Task: estimate the PBEsol result for orthorhombic perovskite TbScO3.
Answer: atomic volume 12.1 A^3/atom
When it is measured, the volume is 12.39 Å³/atom (diffraction).

Q: What does r²SCAN+U+rVV10, with HSE06's ε∞ give for CdCl2-type NiCl2 (remark: with the DFT code's ε∞)?
A: The static dielectric constant κ is 5.3.

Task: estimate the vdW-DF-cx result for NiAs-type PtSn.
Answer: atomic volume 20.1 A^3/atom
Experiment gives PtSn (P63/mmc) a volume of 19.91 Å³/atom (diffraction).

Q: What does vdW-DF-cx give for KCN (Pmmn) (remark: in the model cell's axes, which needn't be the real crystal's)?
A: The c11 is 25.4 GPa, the c12 is 2.4 GPa, the c13 is 18.0 GPa, the c33 is 38.1 GPa, the c44 is 2.5 GPa and the c66 is 4.1 GPa.

Task: estimate the r²SCANh result for CuB2O4 (I-42d).
Answer: computed E_gap 2.95 eV
Measurements on it find an optical gap of 4.0 eV (roughly, the edge of charge-transfer absorption, at an unstated temperature).

Task: estimate the LAK result for cubic Rb2S.
Answer: unit-cell parameter a 7.743 Å
In the lab, it shows a = 7.65 Å (antifluorite).

Q: What does r2SCAN give for MnPS3 (C2/m)?
A: The b lattice parameter is 10.504 Å, the cell parameter along the c axis is 7.030 Å and the angle β between lattice vectors a and c is 106.47 deg.
Measurements on it find a = 6.077, b = 10.524, c = 6.796 Å (on the paper's own axes).

Q: What does HSE06+D3 give for wurtz-kesterite Li2ZnSnSe4?
A: The atomic volume is 23.4 A^3/atom.
In experiments on it, the volume is 24.45 Å³/atom (296 K, diffraction).

Task: estimate the revPBE result for ScNi (Pm-3m).
Answer: atomic volume 16.3 A^3/atom
As measured, it has a volume of 15.94 Å³/atom (diffraction).

Q: What does mBJ give for rock-salt KBr (Fm-3m) (on the r2SCAN+rVV10 structure)?
A: The computed E_gap is 7.29 eV.
Experiment gives KBr (Fm-3m) a band gap of 7.4 eV (rock salt, mostly low-temperature values).

Q: What does optB86b-vdW give for AuCl3 (P2_1/c)?
A: The enthalpy of formation is -0.43 eV per atom.
In the lab, it shows a formation enthalpy of -117.6 kJ/mol (298.15 K).

Task: estimate the BEEF-vdW, with its ensemble's spread result for FeAl (Pm-3m).
Answer: enthalpy of formation -0.29 eV per atom
In experiments on it, the formation enthalpy is -50 kJ/mol (B2).

Q: What does optB86b-vdW give for cubic Laves phase LuAl2 (Fd-3m)?
A: The unit-cell parameter a is 7.705 Å.
In experiments on it, a = 7.744 Å (powder XRD).

Q: What does revPBE+D3 give for ErFeO3 (Pnma) (remark: in its own antiferromagnetic order; 4f moments left out)?
A: The magnetization M is 0.00 μ_B/atom.

Q: What does BLYP give for α-As2Te3 (remark: it relaxed far from the starting structure)?
A: The enthalpy of formation is 0.03 eV per atom.
Experimentally, As2Te3 (C2/m) has a formation enthalpy of -9 kcal/mol (298 K).

Q: What does r²SCAN+D4 give for cubic Laves phase GdFe2?
A: The unit-cell parameter a is 7.360 Å.
Experimentally, it has a = 7.367 Å (as prepared, not degassed, possible hydrogen contamination).

Q: What does vdW-DF-cx give for scheelite-type SrWO4?
A: The atomic volume is 14.5 A^3/atom.

Q: What does vdW-DF-cx give for Tl2O (R-3m)?
A: The enthalpy of formation is -0.60 eV per atom.
In experiments on it, the formation enthalpy is -167 kJ/mol (298 K, Kubaschewski thermochemical tables).

Q: What does G0W0@r²SCAN give for spinel ZnSc2S4 (single point on the r2SCAN geometry)?
A: The computed E_gap is 2.13 eV.
Measurements on ZnSc2S4 (Fd-3m) find a band gap of 2.07 eV (powder, diffuse reflectance).

Q: What does optB86b-vdW give for KEuSiS4 (P21)?
A: The spin moment at the Eu site is 6.38 Bohr magnetons.

Task: estimate the r²SCAN0 result for gamma-Ag2WO4 (Fd-3m).
Answer: enthalpy of formation -1.38 eV per atom
In experiments on Ag2WO4 (phase not stated), the formation enthalpy is -965.71 kJ/mol.

Task: estimate the MS2 result for NbS2Cl2 (C2/m).
Answer: enthalpy of formation -1.14 eV per atom

Task: estimate the optB88-vdW result for rock-salt EuSe (remark: the same as its TO mode, since it is a metal in this method).
Answer: longitudinal-optical (LO) phonon frequency at the Brillouin zone center 140 cm^-1
In experiments on EuSe (Fm-3m), the zone-centre LO phonon is 189 cm⁻¹ (cubic, 2 K, IR measurement).

Task: estimate the HSE06+D3 result for α-BeO.
Answer: atomic volume 6.7 A^3/atom
Experimentally, it has a volume of 6.90 Å³/atom (diffraction).